Crystal & Symmetry & Case & Functional & Remark & Result & experimental value \\
\hline
wurtzite GaN with compensating vacancies on 4.17% of the cation sites and compensating vacancies on 4.17% of the N sites & - & stress-free, Ga46N46 cell & r2SCAN+rVV10 & - & lattice constant a 3.188 Å; cell length c 5.198 Å & - \\
SrPd$_{5}$ & P6/mmm & - & r2SCAN meta-GGA & - & a 5.411 Å; cell length c 4.392 Å & a = 5.383, c = 4.392 Å (diffraction) \\
Ruddlesden-Popper Sr$_{4}$Ti$_{3}$O$_{10}$ with Sr-site Ca substitution (x = 4/2 per formula unit) & - & lowest arrangement found, stress-free, space group Aea2, the ideal Ruddlesden-Popper cell's axes a ≤ b & DFT-LDA & not checked against measurements; the Ruddlesden-Popper cell can't hold tilts that may lower it & a 3.847 Å; lattice parameter b 3.847 Å; unit-cell dimension c 26.734 Å; V/f.u. 197.80 Å3; average bond angle at the anions bridging octahedra 166.8 deg; max. cell-angle deviation from 90° 0.4 deg & - \\
Sc-doped rocksalt AlN with 41.7% of the cation sites substituted & - & cell and ions relaxed to zero stress, single Al$_{28}$Sc$_{20}$N$_{48}$ SQS cell & r2SCAN meta-GGA & - & lattice constant a 4.259 Å & - \\
wurtzite AlN with Be on 4.17% of the cation sites and Zr on 4.17% of the cation sites & - & stress-free, one quasi-random Al44Be2Zr2N48 cell & GGA-PBEsol & not checked against measurements & lattice constant a 3.126 Å; cell length c 4.976 Å & - \\
wurtzite AlN co-doped with Li (16.7% of cation sites) and Ta (16.7% of cation sites) & - & cell and ions relaxed to zero stress, single Al$_{32}$Li$_{8}$Ta$_{8}$N$_{48}$ SQS cell & r2SCAN+rVV10 & not checked against measurements & lattice constant a 3.219 Å; cell length c 4.845 Å & - \\
rutile cell of 8 TiO$_{2}$ formula units in which zirconium replaces 1 of the titanium atoms & - & (110) film coherently strained to RuO$_{2}$, space group C2, ideal rutile axes with a ≤ b & DFT-LDA & not checked against measurements; functionals give different space groups; for one orientation of the dopants & a 4.482 Å; lattice parameter b 4.482 Å; unit-cell dimension c 3.077 Å; V/f.u. 30.91 Å3; max. cell-angle deviation from 90° 0.8 deg & - \\
zirconium(IV) oxide & P4$_{2}$/nmc & tetragonal structure & RPBE & - & a 3.646 Å; cell length c 5.373 Å & a = 5.09, c = 5.18 Å (tetragonal) \\
wurtzite AlN co-doped with Ga (8.33% of cation sites) and Lu (8.33% of cation sites) & - & cell and ions relaxed to zero stress, single Al$_{40}$Ga$_{4}$Lu$_{4}$N$_{48}$ SQS cell & GGA-PBEsol & not checked against measurements & lattice constant a 3.167 Å; cell length c 5.047 Å & - \\
perovskite SrTiO$_{3}$ with 2 Y substituting for Sr and 1 Sr vacancy per 8 formula units & - & lowest arrangement found, stress-free, space group Pmm2, pseudocubic axes a ≤ b ≤ c & r2SCAN+rVV10 & not checked against measurements & a 3.836 Å; lattice parameter b 3.837 Å; unit-cell dimension c 3.976 Å; V/f.u. 58.52 Å3; average bond angle at the anions bridging octahedra 160.5 deg & - \\
wurtzite GaN with O on 12.5% of the anion sites and compensating vacancies on 4.17% of the cation sites & - & stress-free, Ga46N42O6 cell & r2SCAN+rVV10 & not checked against measurements & lattice constant a 3.175 Å; cell length c 5.165 Å & - \\
perovskite SrTiO$_{3}$ with 1 substitutional Al_Ti and 1 interstitial H in 8 formula units & - & lowest-energy configuration found, zero stress, space group P1, pseudocubic axes with a ≤ b ≤ c & GGA-PBEsol & not checked against measurements & a 3.863 Å; lattice parameter b 3.899 Å; unit-cell dimension c 3.902 Å; V/f.u. 58.78 Å3; average bond angle at the anions bridging octahedra 171.0 deg; max. cell-angle deviation from 90° 0.2 deg & - \\
wurtzite Al$_{0.75}$Sc$_{0.25}$N doped with Si (6.25% of cation sites), charge-compensated by cation vacancies (2.08% of cation sites) & - & (0001) film, 0% biaxial strain, one Al$_{32}$Sc$_{12}$Si$_{3}$N$_{48}$ SQS & DFT-LDA & not checked against measurements & lattice constant a 3.194 Å; cell length c 4.938 Å & - \\
rutile cell of 8 TiO$_{2}$ formula units with substitution of 1 B for Ti and 1 F for O & - & minimum-energy configuration among those examined, no residual stress, sp. gr. P1, rutile parent-cell axes (a ≤ b) & DFT-LDA & not checked against measurements & a 4.537 Å; lattice parameter b 4.625 Å; unit-cell dimension c 2.886 Å; V/f.u. 30.28 Å3; max. cell-angle deviation from 90° 0.5 deg & - \\
HfO$_{2}$:Al (Pca2₁, 6.25% cation-site substitution, 1.56% of O sites vacant for charge balance) & - & (001) film, +1% biaxial strain, one Hf$_{30}$Al$_{2}$O$_{63}$ SQS & r2SCAN meta-GGA & not checked against measurements & lattice constant a 5.296 Å; lattice constant b 5.060 Å; cell length c 5.020 Å & - \\
NiAs-type PtSb & P6$_{3}$/mmc & - & GGA-PBEsol & - & a 4.170 Å; cell length c 5.472 Å & a = 4.14 Å (NiAs type) \\